Computed values

r²SCAN run on CaSnO3 (Cmcm) finished: average volume per atom = 12.2 Å3/atom; vs measured: CaSnO3 (Pm-3m): volume = 10.97 Å³/atom (diffraction)
TASK run on trigonal BaZnO2 (P3_121, trigonal) finished: theoretical TASK lowest direct band gap minus fundamental band gap = 0.02 eV
AMSET (on r2SCAN's bands) run on monoclinic SnGeSeS (P2_1/m, monoclinic), wavelength: 670, thickness: 2500, diameter: 30, bias: 5, gap: HSE06, bands: semilocal, shift: 0.36 (remark: with an input set by hand) finished: μe in the photodiode = 145.5 cm²/Vs, photodiode hole mobility μh = 95.1 cm²/Vs
r²SCAN run on cubic CsNa4Ba (F-43m, cubic) finished: average volume per atom = 52.3 Å3/atom
r²SCAN run on orthorhombic Zr2VCo (Pnma, orthorhombic) finished: ΔHf = 0.07 eV per atom
r²SCAN run on rhombohedral Cs2NaCoPd3Te6 (R-3m, rhombohedral), (0001) surface, NM calculation (remark: may be polar) finished: surface energy = 0.29 J/m2
r2SCAN+rVV10 run on 2H-MoSe2 (P6_3/mmc, hexagonal), (0001) surface finished: valence band maximum below the vacuum level = 5.38 eV
Boltzmann equation in r2SCAN run on orthorhombic ZrWRe2N6 (Amm2, orthorhombic), temperature: 300 (remark: without scattering by electrons) finished: r2SCAN direction-averaged lattice thermal conductivity κL at room temperature = 55.5 W m⁻¹ K⁻¹, smallest principal value of the lattice thermal conductivity tensor at room temperature from the Boltzmann transport equation with r²SCAN = 23.50 W m⁻¹ K⁻¹, ratio of maximum to minimum directional lattice thermal conductivity at room temperature from the Boltzmann transport equation with the r2SCAN functional = 3.06
r²SCAN run on tetragonal MnIn (P4/mmm, tetragonal), (201) surface finished: workfunction = 4.07 eV
r²SCAN run on Mg2SeS (Pna21) finished: r2SCAN electronic dielectric constant = 4.01
r²SCAN run on rhombohedral CaCeAs2 (R-3m, rhombohedral) finished: elastic shear modulus = 37 GPa, Young's modulus E = 93 GPa
r²SCAN run on tetragonal PrRe2Al2C (P4/mmm, tetragonal), (001) surface, alternate slab termination finished: surface energy = 1.55 J/m2
r²SCAN run on orthorhombic HfTaPt4 (Amm2, orthorhombic), (010) surface finished: surface energy = 2.19 J/m2
G0W0 with spin-orbit coupling run on cubic Ra2TiSnO6 (Fm-3m, cubic) finished: theoretical band-gap energy = 4.54 eV
r2SCAN+rVV10 run on In4Te2S (P21212) finished: average volume per atom = 29.8 Å3/atom
r²SCAN run on trigonal Sn2Sb2Se5 (P-3m1, trigonal) finished: elastic shear modulus = 18 GPa, Young's modulus E = 44 GPa
AMSET without the carriers' screening of phonons (r2SCAN's bands fitted to HSE06's, with spin-orbit coupling) run on cubic K4ZnGa12P10 (I-43m, cubic), temperature: 600, bands: hse06, carriers: electrons, doping: 19 finished: n-type Seebeck coefficient S (10¹⁹ cm⁻³, 600 K, AMSET) = -362 μV K⁻¹, AMSET power factor at 600 K and optimal electron doping = 37.3 μW/(cm K²), n-type PF_max at 600 K (AMSET, best axis) = 37.3 μW/(cm K²), ratio of the maximum n-type power factor along the best axis to the worst-axis power factor at the same carrier concentration (AMSET, 600 K) = 1.0, peak dimensionless figure of merit for electron carriers at 600 K with an assumed phonon thermal conductivity κph = 1.02
r²SCAN run on orthorhombic Nb2Zn3Ga3 (Fmmm, orthorhombic) finished: theoretical band-gap energy = 0.00 eV
r²SCAN run on tetragonal Gd4W4SiO20 (I4_1/a, tetragonal) finished: average volume per atom = 13.0 Å3/atom
r²SCAN run on RhSi2 (Fm-3m) finished: ΔHf = -0.49 eV per atom
Meep, on r2SCAN with the gap of HSE06 run on cubic InGa3N4 (P-43m, cubic) finished: wire-grid ER (365 nm) = 4.1 dB, wire grid polariser transmission at 365 nm = 87 %
HSE06+D3 run on tetragonal BaBiO2I (I4_1/amd, tetragonal) finished: theoretical band-gap energy = 3.87 eV
strained cells' levels (r2SCAN, without spin-orbit coupling) run on PbSnGe2Te4 (R3m), temperature: 600, bands: hse06, carriers: electrons, doping: 19 finished: CBM deformation potential E_def = 2.5 eV
HSE06 run on trigonal AlGe2Si2As (P3m1, trigonal) finished: theoretical band-gap energy = 1.31 eV
r²SCAN run on rhombohedral Ba5Nd3F19 (R3m, rhombohedral) finished: ΔHf = -4.30 eV per atom
r²SCAN run on rhombohedral Sn5SbAs4 (R-3m, rhombohedral) finished: resistivity–MFP product = 12.0 10⁻¹⁶ Ω m², resistivity times electron mean free path along the axis where the product is smallest = 11.8 10⁻¹⁶ Ω m², resistivity–mean free path product along the least favorable axis = 12.5 10⁻¹⁶ Ω m², spin polarization of the current (negative for minority spin) = 0.00 %
Boltzmann equation in r2SCAN run on orthorhombic AlSiCN (Pmc2_1, orthorhombic) finished: r2SCAN BTE coherent share of κ_lat at room temperature = 0.80 %, ratio of maximum to minimum directional lattice thermal conductivity at room temperature from the Boltzmann transport equation with the r2SCAN functional = 1.44, κ_lat along the lowest-conductivity axis (T = 300 K, r²SCAN) = 194.6 W m⁻¹ K⁻¹, mean ratio of phonon line width to phonon frequency at room temperature (DFT-BTE, r2SCAN) = 0.17 %, Tr(κL)/3 at room temperature from DFT (r2SCAN) and the Boltzmann transport equation = 233.49 W m⁻¹ K⁻¹
r2SCAN+rVV10 with independent particles and HSE06's gap run on monoclinic KInBr2 (P2_1/m, monoclinic), gap: HSE06, wavelength: 589, thickness: 500 finished: difference in optical absorption threshold between polarizations = 2.83 eV, theoretical maximum solar cell efficiency for a film 500 nm thick = 31.4 %, ion-clamped dielectric constant within the independent-particle approximation (IPA) = 4.74
r2SCANh run on orthorhombic Ba2LaAgTi4O12 (Amm2, orthorhombic) finished: magnetization M = 0.00 Bohr magnetons per atom
r²SCAN run on monoclinic ZnAs2, (210) surface finished: surface energy = 0.51 J/m2
Boltzmann equation in the hybrid HSE06 run on Ba2HgS3 (Pnma), temperature: 300 finished: HSE06-BTE ⟨κl⟩ at room temperature = 1.02 W m⁻¹ K⁻¹, min. principal κL (300 K, BTE, HSE06) = 0.76 W m⁻¹ K⁻¹, highest-to-lowest directional ratio of lattice thermal conductivity κl at room temperature obtained by solving the BTE with HSE06 = 1.87, average fractional linewidth Γ/ω at room temperature from the HSE06 phonon BTE = 4.64 %, relative coherence contribution to the lattice thermal conductivity at room temperature (BTE, HSE06) = 15.08 %
HSE06 run on orthorhombic MgGaON (Pca2_1, orthorhombic) finished: average volume per atom = 11.7 Å3/atom